Calculated properties

We ran GGA-PBEsol on Nb₄ReMo (Cmmm) (pressure: 6 GPa) and found that its computed band gap is 0.0 eV. When ScHI₂ (R3m) is calculated with HSE06+D3(BJ), the mean electron mass is 1.02 electron masses. When Mo₃Al (Fm-3m) is calculated with EAM (force field), the longitudinal speed of sound in a polycrystal is 5.818 km/s, the transverse speed of sound in a polycrystal is 3.057 km/s and the elastic Debye temperature is 401.8 K. We ran r²SCAN on Ta3Nb5N8 (P-6m2) (P-6m2 order with 19% unlike pairs) and found that its energy of formation is -1.4 eV per atom. When TiMoNiAl₅ (Pmm2) is calculated with r²SCAN, the density of states within about 0.2 eV of the Fermi level is 0.540 states/eV per atom. We ran MACE-MPA-0 (machine-learned potential) on GdTlS₂ (R-3m) and found that its shear modulus (Hill average) is 22.44 GPa, its Young's modulus (Hill average) is 56.70 GPa, its elastic constant C11 is 75.45 GPa, its elastic constant C12 is 20.29 GPa, its elastic constant C13 is 24.38 GPa and its elastic constant C33 is 70.33 GPa. When beta-tungsten disilicide (uniaxial [1-100] strain of +0.8%) is calculated with HSE, the computed band gap is 0.4 eV. Experiment gives WSi2 (hexagonal, P6222) a band gap of 0.4 eV (film, thermal gap from intrinsic region above 800 K, metastable phase, sheet resistivity vs temperature). We ran HSE06+D3 on C₆H₆Se₄ (P2₁) and found that its density is 2.752 g/cm³, its mean distance to the nearest neighbour is 1.335 Å, its lattice constant a is 6.657 Å, its lattice constant b is 9.556 Å, its lattice constant c is 7.655 Å and its β of the conventional cell is 102.5 °. We ran HSE on Rb₂Ge₂Se₅ (P2₁/c) and found that its volume is 36 Å³ per atom. When W₅Ag₃ (C2/m) is calculated with r²SCAN, the volume is 16 Å³ per atom. When NaSrZrBiO₆ (F-43m) is calculated with WC, the volume is 14 Å³ per atom. We ran LAK on MgZnO2 (I-42d) (+0.75% biaxial strain in the (001) plane) and found that its computed band gap is 2.7 eV. In experiments on Mg0.5Zn0.5O (alloy), the band gap is 4.5 eV (film, metastable solid solution). When LiMnIrO6 (P-31m) is calculated with r²SCAN, the computed band gap is 0.0 eV. We ran r²SCAN on LuInAl₂O₆ (P4/mmm) and found that its volume is 10 Å³ per atom. We ran GGA-PBEsol on SrLa₄Mg (P4/mmm) and found that its energy of formation is 0.0 eV per atom. When TaTiCo₆ (Pmm2) ((001) biaxial strain, ε = +2%) is calculated with PBEsol+DMFT, the largest lasting moment of a d shell in the paramagnet is 0.362 μB, the largest instantaneous moment of a d shell is 1.617 μB and the mass enhancement of the quasiparticles is 1.592. We ran HLE17 on ordered Hg₀.₂₅Cd₀.₇₅Se₀.₂₅Te₀.₇₅ (Cm) and found that its mean electron mass is 0.08 electron masses. When HfTiTl4Al6 (Amm2) is calculated with r²SCAN, the density is 8.079 g/cm³ and the mean distance to the nearest neighbour is 2.769 Å. We ran GGA-PBEsol on Ti2TaSiGe5 (C2) and found that its computed band gap is 0.0 eV. When BeZnHg₄S₂Se₄ (Cm) is calculated with GGA-PBEsol, the energy of formation is -0.4 eV per atom. When ZrSn₂S₆ (P-3m1) is calculated with SG4 (remark: doubtful: it includes the strain energy of another functional's geometry), the energy of formation is -0.8 eV per atom. We ran r²SCAN+D3(BJ) on digallium pentatelluride (Ga₂Te₅) (Cmc2₁) (uniaxial [100] strain of +1.6%) and found that its computed smallest direct gap is 0.910 eV. Experimentally, Ga2Te5 (I4/m) has a smallest direct gap of 1.36 eV (film, optical absorption corrected for scattering). When HfZrNi₂Au (Cmmm) ((001) biaxial strain, ε = +1%) is calculated with r²SCAN (remark: doubtful), the density of states within about 0.2 eV of the Fermi level is 0.560 states/eV per atom. When Hg₂SnS₂Te (I4/mmm) is calculated with r²SCAN, the density of states within about 0.2 eV of the Fermi level is 0.247 states/eV per atom.